Simulation summary

At the HSE level, galena (lead sulfide) (Fm$\bar{3}$m, cubic) shows an elastic constant C33 of 138 GPa, an elastic constant C44 of 21.8 GPa and an elastic constant C66 of 21.8 GPa. Experimentally, it has a C44 of 24.8 GPa (galena, single crystal, 298 K).
At the vdW-DF-cx level, CoGa3 (P42/mnm) shows a lattice constant a of 6.193 Å and a lattice constant c of 6.388 Å. In experiments on it, a = 6.237, c = 6.435 Å (diffraction).
According to vdW-DF3-opt2, orthorhombic dicalcium germanide has a volume of 27.0 Å³/atom. As measured, Ca2Ge (P63mc) has a volume of 31.39 Å³/atom (diffraction).
At the PBE+D3 level, CdCl$_{2}$ (cadmium chloride) (R$\bar{3}$m, rhombohedral) shows a formation energy of -1.21 eV/atom. In the lab, it shows a formation enthalpy of -92.149 kcal/mol (298 K).
At the MS2 level, alpha-cadmium phosphide shows a volume of 23.5 Å³/atom. In experiments on Cd3P2 (Pn-3m), the volume is 22.25 Å³/atom (diffraction).
According to HSE, demicheleite-(Br) (bismuth sulfobromide) (Pnma, orthorhombic) (on the r2SCAN+rVV10 structure) has a calculated band gap of 2.67 eV. As measured, it has an optical gap of 1.96 eV (optical absorption).
At the vdW-DF2 level, rock-salt barium telluride (Fm$\bar{3}$m, cubic) shows a volume of 46.9 Å³/atom. Experimentally, it has a volume of 42.62 Å³/atom (diffraction).
At the r²SCAN level, KBaB$_{5}$O$_{9}$ (P2$_{1}$/c, monoclinic) shows a cohesive energy of 6.42 eV per atom.